First-principles data

With PBEsol, we obtain for gold sesquioxide (space group Fdd2, no. 43) (uniaxial [001] strain of +0.8%) a mean electron mass of 0.93 electron masses.
Calculations on InAl2NAs2 (space group Imm2, no. 44) with PBE yield a theoretical band gap of 0.00 eV.
Calculations on barium yttrium niobate (space group Fm-3m, no. 225) with PBE yield a shear modulus (Hill average) of 78.27 GPa, a Young's modulus (Hill average) of 196.8 GPa, an elastic constant C11 of 264.7 GPa, an elastic constant C12 of 70.28 GPa and an elastic constant C44 of 67.70 GPa. Experiment gives it a Young's modulus of 217 GPa (nanoindentation).
Calculations on HfTaNb2N4 (space group R-3m, no. 166) with MACE-MPA-0 (machine-learned potential) (remark: without LO-TO splitting) yield a top optical phonon of 504 cm⁻¹.
Calculations on In2SbI (space group P63mc) (+1% biaxial strain in the (0001) plane) with PET-OMat-S+D3(BJ) (machine-learned potential) yield an energy relative to the unstrained cell of 1.105 meV/atom and a mean in-plane stress, positive in tension of 0.438 GPa.
With PBE+D3(BJ), we obtain for α-mercury(II) sulfide ((0001)-plane biaxial strain: -1%) an energy relative to the unstrained cell of 0.639 meV/atom, a mean in-plane stress, positive in tension of -0.394 GPa and a hole mass (harmonic mean over directions) of 0.981 m_e.
With rSCAN, we obtain for Cu6SeS5 (space group Cm) (-2.4% biaxial strain in the (010) plane) a theoretical band gap of 0.00 eV.
Calculations on CuSbF2Cl2 (space group Pmn21) with PBE+D3(BJ) yield a mean electron mass of 0.65 electron masses.
With HSEsol, we obtain for RbNbS3 (space group Amm2, no. 38) (remark: doubtful: the step to a band edge, which was taken from another method's bands, may not hold here) a theoretical smallest direct gap of 1.666 eV.
With rev-vdW-DF2, we obtain for Al3B5N8 (space group C2) (-1.5% biaxial strain in the (100) plane) a volume of 8.6 Å³ per atom.
Calculations on RuCo3Si8 (space group Cmmm, no. 65) with PBE yield a volume of 13.4 Å³ per atom.
Calculations on CuCrGeO4 (space group P6222, no. 180) with PBE+U yield a lattice constant a of 5.566 Å and a lattice constant c of 13.20 Å.